We ran DFT (r2SCAN) on a 2D form of AlGaP₂S₆ and found that its calculated lowest direct band-gap energy E_dir is 1.710 eV. We ran mBJ on Ge₂O₆Ti (C2) ((001) biaxial strain, ε = +0.75%) and found that its calculated lowest direct band-gap energy E_dir is 5.431 eV. When In2SeS (R3m) is calculated with PBE0@PBE, the calculated lowest direct band-gap energy E_dir is 1.566 eV. When GeN₂OSi (P2₁) (under biaxial strain of +1.5% in the (010) plane, other dimensions fixed) is calculated with HSE06@PBE, the calculated lowest direct band-gap energy E_dir is 5.129 eV. When normal spinel magnesium orthotitanate is calculated with hybrid DFT (HSE06), the calculated lowest direct band-gap energy E_dir is 6.305 eV. When LuO₃Y (P3m1) (with the lattice vectors of LaLuO₃) is calculated with DFT (LDA), the calculated lowest direct band-gap energy E_dir is 3.453 eV. We ran HSE06@PBE on Au₂KO₄Rb (Amm2) ((001) biaxial strain, ε = -1%) and found that its calculated lowest direct band-gap energy E_dir is 3.726 eV. We ran DFT-PBEsol on CuRbS₄Y₂ (Cmcm) and found that its calculated lowest direct band-gap energy E_dir is 1.037 eV. We ran r2SCAN+rVV10 on KBiZr2O6 (Pmm2) and found that its calculated lowest direct band-gap energy E_dir is 3.727 eV. We ran HSEsol on BiSbSe₂Te (R3m) and found that its calculated lowest direct band-gap energy E_dir is 0.638 eV. As measured, BiSbSe2Te (tetradymite solid solution, R-3m) has a band gap of 0.3 eV (77 K, scanning tunneling spectroscopy). We ran WC on As₃Ga₆PSb₂ (P1) and found that its calculated lowest direct band-gap energy E_dir is 0.217 eV. We ran DFT-PBE on a 2D form of tin selenide (in-plane ε_xx = ε_yy = +4.5%) and found that its calculated lowest direct band-gap energy E_dir is 1.419 eV. When zirconium silicate (Cmmm) is calculated with HSE06@PBE, the calculated lowest direct band-gap energy E_dir is 3.399 eV. We ran HSE06@PBE on fluorite cadmium fluoride (Fm-3m) and found that its calculated lowest direct band-gap energy E_dir is 5.615 eV. Experiment gives CdF2 (Fm-3m) a smallest direct gap of 8.4 eV. We ran HSE06@PBE on ideal β-cristobalite GeO2 (Fd-3m) and found that its calculated lowest direct band-gap energy E_dir is 4.377 eV. Measurements on GeO2 (rutile, P42/mnm) find a band gap of 4.68 eV. When Sc2GaAlSe6 (Cm) is calculated with HSEsol, the calculated lowest direct band-gap energy E_dir is 1.160 eV.